MgCd2HgSe4 (space group I-42m), Bi substituting for Mg, 1 in 4 by DFT-r2SCAN => a-axis lattice constant 6.164 angstrom, c lattice constant 12.32 angstrom, ⟨dNN⟩ (dopant site, 4-fold coordination) 2.835 angstrom, volumetric strain based on volume per atom 3.293 %
Ti4SnPN2 (space group P-6m2), Nb substituting for Ti (site 2 of 2), 1 in 16 by DFT-r2SCAN => a-axis lattice constant 3.148 angstrom, c lattice constant 12.43 angstrom, ⟨dNN⟩ (dopant site, 3-fold coordination) 2.190 angstrom, volumetric strain based on volume per atom 0.603 %
Cd7S2Se3Te2 (space group Cm) by DFT-r2SCAN => a-axis lattice constant 7.566 angstrom, b 4.368 angstrom, c lattice constant 25.15 angstrom
YAgW2O8 (space group C2/m, no. 12) by DFT-r2SCAN => a-axis lattice constant 9.884 angstrom, b 10.73 angstrom, c lattice constant 7.217 angstrom
Ti6PdSb (space group Pm-3), Co substituting for Pd, 1 in 4 by DFT-r2SCAN => a-axis lattice constant 5.104 angstrom, ⟨dNN⟩ (dopant site, 12-fold coordination) 2.775 angstrom, volumetric strain based on volume per atom -0.936 %
ordered Hf0.5Zr0.5NbSn (space group I4mm, no. 107), Ga dopant on a Sn site (GaSn) (next to 4 Hf, 4 Nb and 1 Zr), 1 of 10 replaced by DFT-r2SCAN => a-axis lattice constant 4.026 angstrom, c lattice constant 15.41 angstrom, ⟨dNN⟩ (dopant site, 9-fold coordination) 2.815 angstrom, volumetric strain based on volume per atom -1.164 %
NbRh (space group P4/mmm), In substituting for Nb, 6.25% In by DFT-r2SCAN => a-axis lattice constant 2.861 angstrom, c lattice constant 3.832 angstrom, ⟨dNN⟩ (dopant site, 12-fold coordination) 2.839 angstrom, volumetric strain based on volume per atom 0.343 %
AlB4N5 (space group Imm2, no. 44), P dopant on a N site (PN) (next to 3 B), 1 of 25 replaced by DFT-HSE06 => a-axis lattice constant 2.676 angstrom, b 13.51 angstrom, c lattice constant 3.799 angstrom, ⟨dNN⟩ (dopant site, 3-fold coordination) 1.823 angstrom, volumetric strain based on volume per atom 3.615 %
HfMnIr2 (space group Fm-3m, no. 225), Rh dopant on an Ir site (RhIr), 1 of 16 replaced by DFT-r2SCAN => a-axis lattice constant 6.331 angstrom, ⟨dNN⟩ (dopant site, 8-fold coordination) 2.737 angstrom, volumetric strain based on volume per atom -0.070 %
ordered Mg2IrGe0.5Si0.5 (space group P-6m2, no. 187) by DFT-r2SCAN => a-axis lattice constant 4.219 angstrom, c lattice constant 8.790 angstrom, mass per unit volume 7.137 g cm⁻³, average distance from each atom to its closest neighbor 2.637 angstrom, smallest interatomic separation 2.436 angstrom
Th2NBiO (space group I-4m2), C substituting for N, 1 in 5 by DFT-r2SCAN => a-axis lattice constant 4.087 angstrom, c lattice constant 13.20 angstrom, ⟨dNN⟩ (dopant site, 4-fold coordination) 2.363 angstrom, volumetric strain based on volume per atom 1.448 %
FeCoPtNi (space group I-4m2) by DFT-r2SCAN => a-axis lattice constant 3.708 angstrom, c lattice constant 7.149 angstrom, mass per unit volume 12.45 g cm⁻³, average distance from each atom to its closest neighbor 2.575 angstrom, smallest interatomic separation 2.575 angstrom
magnesium orthotitanate (space group P4122, no. 91), Fe dopant on a Ti site (FeTi), 1 of 4 replaced by DFT-r2SCAN => a-axis lattice constant 5.945 angstrom, c lattice constant 8.357 angstrom, ⟨dNN⟩ (dopant site, 6-fold coordination) 1.913 angstrom, volumetric strain based on volume per atom -1.393 %
BaAl2Ti2O8 (space group P-3, no. 147) by DFT-r2SCAN => a-axis lattice constant 5.542 angstrom, c lattice constant 7.995 angstrom
Cs2RbInI4 (space group P2/m, no. 10) by DFT-HSE06 => a-axis lattice constant 9.208 angstrom, b 5.321 angstrom, c lattice constant 9.231 angstrom
orthorhombic molybdenum trioxide by r2SCAN+rVV10 => a-axis lattice constant 13.77 angstrom, b 3.677 angstrom, c lattice constant 3.906 angstrom; vs expt.: a = 3.97, b = 13.86, c = 3.71 Å (orthorhombic alpha, Pbnm setting, X-ray diffraction, on the paper's own axes)
Cs2CoS2F (space group P-3m1, no. 164), K dopant on a Cs site (KCs), 1 of 8 replaced by DFT-r2SCAN => a-axis lattice constant 3.656 angstrom, c lattice constant 11.22 angstrom, ⟨dNN⟩ (dopant site, 3-fold coordination) 2.642 angstrom, volumetric strain based on volume per atom -2.092 %
Ni3AuSn2Sb (space group P1, no. 1) by DFT-r2SCAN => a-axis lattice constant 4.041 angstrom, b 5.264 angstrom, c lattice constant 6.333 angstrom, mass per unit volume 10.02 g cm⁻³, average distance from each atom to its closest neighbor 2.567 angstrom, mean nearest-neighbour (NN) distance of antimony for a coordination number of 5 2.614 angstrom
magnesium metavanadate (space group C2/m, no. 12) by DFT-PBEsol (remark: doubtful: a label or description may not fit the structure that was computed) => a-axis lattice constant 9.893 angstrom, b 3.463 angstrom, c lattice constant 6.994 angstrom; vs expt.: a = 9.296, b = 3.5, c = 6.741 Å (monoclinic brannerite-type, powder XRD, on the paper's own axes)
Ti3Ru (space group Cmcm, no. 63) by DFT-r2SCAN => a-axis lattice constant 6.464 angstrom, b 8.965 angstrom, c lattice constant 4.305 angstrom
Zr2Sn3S5Se5 (space group P1, no. 1), Cl dopant on a S site (ClS) (site 1 of 5), 1 of 10 replaced by r2SCAN+D3(BJ) => a-axis lattice constant 3.730 angstrom, b 6.100 angstrom, c lattice constant 16.55 angstrom, ⟨dNN⟩ (dopant site, 3-fold coordination) 2.797 angstrom, volumetric strain based on volume per atom 0.793 %
FeNi5B6 (space group Amm2, no. 38), O dopant on a B site (OB) (site 1 of 4), 1 of 18 replaced by DFT-r2SCAN => a-axis lattice constant 8.785 angstrom, b 2.977 angstrom, c lattice constant 7.404 angstrom, ⟨dNN⟩ (dopant site, 2-fold coordination) 1.477 angstrom, volumetric strain based on volume per atom 2.029 %
Ca2LaYGa4Si2Ge2 (space group C2/m, no. 12) by DFT-r2SCAN (remark: doubtful) => a-axis lattice constant 19.48 angstrom, mean nearest-neighbour (NN) distance of silicon for a coordination number of 3 2.430 angstrom
CaV2O5 (space group Pmmn, no. 59), Nb dopant on a vanadium site (Nb_{V}), 25% Nb doping by DFT-r2SCAN (remark: not the ground state) => a-axis lattice constant 3.651 angstrom, b 11.46 angstrom, c lattice constant 4.899 angstrom, average distance from the impurity site to its closest neighbour 1.785 angstrom, volumetric strain based on volume per atom 2.536 %